Calculated properties

MoAs (molybdenum monoarsenide) in I41md by r2SCAN -> N(E) within ~0.2 eV of E_F 0.663 states/eV per atom, mean carrier speed at the Fermi energy 3.558 10⁵ m/s
VMoSe4, sheet by PBEsol -> magnetic moment per atom 0.00 Bohr magnetons per atom
LuCoMnO4 in R3m, -3% biaxial strain in the (0001) plane by PBE -> out-of-plane strain normal to (0001) 3.014 %
Hf2ZrSe4Te2 in C2/m, +1.2% biaxial strain in the (100) plane by PBE+D3(BJ) -> longest Hf–X distance (X = first-shell neighbor) 2.887 angstrom, out-of-plane strain normal to (100) -0.580 %
HfTa2NbC4 in P2/m, +4.5% shear strain between [010] and [001] by MS2 (remark: doubtful: a label or description may not fit the structure that was computed) -> N(E) within ~0.2 eV of E_F 0.308 states/eV per atom
Lu2TaNbO8 in Immm by PBEsol (remark: doubtful) -> average electron effective mass 0.94 m_0
D022 tantalum trialuminide by optB88-vdW -> cell volume per atom 15.9 Å³/atom [experimental value: volume = 15.75 Å³/atom (293 K, diffraction)]
Ga7AlAs8 in Cm, +1% biaxial strain in the (100) plane by GFN1-xTB (tight binding) -> cell volume per atom 24.1 Å³/atom
Hg5Se4Te in I-4m2 by PET-OMAD-S (machine-learned potential) -> lowest ω_opt(Γ) (< 0 if imaginary) 11.45 cm^-1
Ba2PbSnO6 in P4/mmm by MACE-MPA-0 (machine-learned potential) -> elastic tensor component C44 59.01 GPa, Poisson's ratio (Voigt–Reuss–Hill average) 0.258, isotropic aggregate V_P 5.196 km s⁻¹, speed of sound (shear waves, polycrystal) 2.966 km s⁻¹, Θ_D (elastic) 392.8 K
Ta2O5 (tantalum pentoxide) in Pbam by r2SCAN (remark: doubtful: it includes the strain energy of another functional's geometry) -> total energy with respect to the I4/mmm structure -60.32 meV/atom
Cd2ZnTe3 in Cmc21 by LAK -> theoretical direct gap E_g,dir 1.621 eV
TlGaSSe in P-3m1 by PBE+D3(BJ) -> formation energy from the elements -0.34 eV atom⁻¹
Ge8SSe7 in Pm by revPBE -> theoretical band-gap energy 0.70 eV
Sc5NiN6 in P-3m1 by PBE -> cell volume per atom 10.9 Å³/atom
tetragonal bismuth oxychloride in P4/nmm, at 2 GPa by LDA (VWN) -> theoretical direct gap E_g,dir 2.827 eV [experimental value: BiOCl (P4/nmm) at ambient pressure: smallest direct gap = 3.5 eV (298 K, optical absorption)]
Cd5S2Se2Te in I-4m2 by PBEsol -> theoretical band-gap energy 0.42 eV
K5AgTe3 in P-62m by PBE -> formation energy from the elements -0.80 eV atom⁻¹
cubic potassium hexabromostannate by PBE -> cell volume per atom 35.5 Å³/atom
matlockite (PbFCl) in P4/nmm, -3% biaxial strain in the (100) plane by r2SCAN -> total (electronic + ionic) dielectric constant 36.5
Fe6AuSn4 in R-3m by PBEsol -> theoretical band-gap energy 0.00 eV
Sr3HfTi2O9 in P4/mmm, at 4 GPa by r2SCAN -> average electron effective mass 0.66 m_0
BiScO3 in P4mm, at 2 GPa by rev-vdW-DF2 -> lattice parameter along the a axis 3.829 angstrom, cell parameter along the c axis 4.830 angstrom, mass density 7.081 g/cm³, nearest-neighbor distance averaged over all atoms 2.062 angstrom, average distance from the Sc site to its 5 nearest neighbors 2.028 angstrom
SrLaFe2O6 in R32 by PBE (remark: doubtful: it includes the strain energy of another functional's geometry) -> formation energy from the elements -2.29 eV atom⁻¹